Benchmark for cubic ReO3

Volume. Calculations give 14.02 Å³/atom with BLYP+U, 13.64 Å³/atom with SevenNet-0 (machine-learned potential), 13.57 Å³/atom with revPBE, 13.12 Å³/atom with r2SCAN+D3(BJ)-ATM, 13.15 Å³/atom with DFT-PBEsol, 13.45 Å³/atom with DFT-PBE, 13.79 Å³/atom with vdW-DF, 13.3 Å³/atom with r2SCAN+rVV10, 12.68 Å³/atom with DFT (LDA), 12.78 Å³/atom with HSEsol, 13.14 Å³/atom with PET-MAD-S 1.6 (machine-learned potential), 12.95 Å³/atom with DFT-HSE06, 13.38 Å³/atom with MS1 and 13.15 Å³/atom with DFT-r2SCAN. Measurements give 13.02 Å³/atom (diffraction).

C12. Calculations give 58.67 GPa with DFT-PBEsol, 53.44 GPa with optB88-vdW, 72.98 GPa with PET-MAD-S 1.6 (machine-learned potential), 53.55 GPa with DFT-PBE, 48.9 GPa with PET-OMAD-S (machine-learned potential), 58.7 GPa with DFT-r2SCAN and 60.11 GPa with r2SCAN+SOC. Experiment gives 7 GPa (ReO3 type, single crystal, 303 K, free vibration resonance).

Density. Calculations give 7.392 g/cm³ with DFT-PBEsol, 7.23 g/cm³ with DFT-PBE and 7.396 g/cm³ with DFT-r2SCAN. Measurements give 7.4 g/cm³ and 7.38 g/cm³ (D0_9).